Calculations on W$_2$VMoSi$_8$ (P-1) with r²SCAN yield a calculated energy band gap of 0.00 eV.
As measured, bulk InTe (tetragonal TlSe-type, I4/mcm) has a band gap of 0.4 eV (77 K, scanning tunnelling spectroscopy). Calculations on the (010) face of indium monotelluride (InTe) (C2/m) (6.7 Å thick film) with HSE06 (remark: doubtful: the step to a band edge, which was taken from another method's bands, may not hold here) yield a calculated energy band gap of 0.66 eV.
Calculations on Li$_3$Cl$_2$Br (I4/mmm) with PBE0 yield a calculated energy band gap of 7.76 eV.
When bulk PbSe0.5Te0.5 (alloy, Fm-3m) is measured, the band gap is 0.3 eV (300 K, optical gap). Calculations on the (11-20) face of Pb$_2$SeTe (R-3m) (8.9 Å thick film) with PBEsol yield a calculated energy band gap of 0.89 eV.
In experiments on bulk In (phase not stated), the band gap is 0 eV (a metal, no gap). Calculations on the (110) surface of In (Im-3m) (15.7 Å film) with LDA yield a calculated energy band gap of 0.00 eV.
Calculations on Al$_2$AsP (Cm) with r²SCAN yield a calculated energy band gap of 2.11 eV.
With HSE06, we obtain for CsYZnTe$_3$ (Cmcm) a calculated energy band gap of 2.23 eV.
With PBE, we obtain for the (001) face of NaSi$_2$ (P4$_1$32) (8.0 Å thick film) a calculated energy band gap of 0.00 eV.
Calculations on the (110) face of NaAgCl$_2$ (P4/mmm) (8.3 Å thick film) with HSE06@PBE yield a calculated energy band gap of 3.01 eV.
Calculations on a freestanding sheet of HfSSe (P2/m) (thickness of 2 layers) with HSE06@PBE yield a calculated energy band gap of 1.30 eV.
With LDA, we obtain for Pt$_2$Li$_3$AgH$_4$ (C2) (remark: doubtful) a calculated energy band gap of 0.00 eV.
Calculations on a (11-20) film of In2PSb (about 8 Å thick (on the ordered crystal's own axes), with N for the outermost P) with HSE03 (remark: doubtful: the step to a band edge, which was taken from another method's bands, may not hold here) yield a calculated energy band gap of 0.00 eV.